Computed values

Fe1 P1 Se1 [Immm], lattice parameters set to TiPSe values
functional: r2SCAN meta-GGA
DOS near EF (about ±0.2 eV): 0.648 states/eV per atom
spin polarization near EF: -10.91 %
max. atomic spin moment ms: 2.790 μ_B

Ba2Pd4AuBi3 [P-4m2]
functional: HSE06 hybrid DFT
DOS near EF (about ±0.2 eV): 0.394 states/eV per atom

CaZnGe [P63/mmc]
functional: r2SCAN meta-GGA
c33: 67.65 GPa
c44: 38.38 GPa
polycrystalline Poisson's ratio ν (Hill average): 0.182
longitudinal wave velocity of the polycrystalline aggregate: 5.070 km/s
polycrystalline shear wave velocity: 3.160 km/s
θD from the mean sound velocity: 372.2 K

GeCu2O4 [C2/c], -1.5% biaxial strain in the (110) plane, other dimensions held
functional: HSE06 hybrid DFT
theoretical electronic band gap: 3.18 eV

Cs2GaH4F [P4/mmm], on the lattice of Cs2AlH4F
functional: r2SCAN meta-GGA
photon energy at which the absorption coefficient reaches 10 μm⁻¹: 4.029 eV
reflectivity at 589 nm: 8.395 %
589 nm refractive index: 1.816
optical constant k at λ = 589 nm: 0.001
193 nm refractive index: 1.769
optical constant k at λ = 193 nm: 0.635

As2 Cr1 Mn1 [Pmn21], under biaxial strain of +1% in the (100) plane, other dimensions fixed
functional: HSEsol
remark: doubtful: it relaxed to a cell whose proportions differ from the given one's by over 8%
theoretical electronic band gap: 0.00 eV

MgZn4SSe4 [I-4m2], on the lattice of CdZn4SSe4
functional: DFT (PBEsol)
bulk modulus B: 59 GPa

Co6 Ni1 Si2 Sn2 [P3m1], lattice parameters set to Co6NiGe2Si2 values
functional: HSE06 hybrid DFT
DOS near EF (about ±0.4 eV): 0.286 states/eV per atom
spin polarization near EF: -13.36 %
max. atomic spin moment ms: 1.817 μ_B

Ga1 In1 P2 [Cmmm]
functional: mBEEF
remark: doubtful: it includes the strain energy of another functional's geometry
ΔEf: 0.43 eV per atom

Al5N3PAs [C222]
functional: HSE06 hybrid DFT
theoretical electronic band gap: 0.85 eV

alpha-tetrathiafulvalene (C6H4S4) [P21/c]
functional: HSE06+D3(BJ)
V/N: 13.4 Å³ per atom
experimental value: volume = 14.38 Å³/atom (290 K, diffraction)

C2H6P10S2 [P-1]
functional: r²SCAN+D3(BJ)
theoretical electronic band gap: 0.00 eV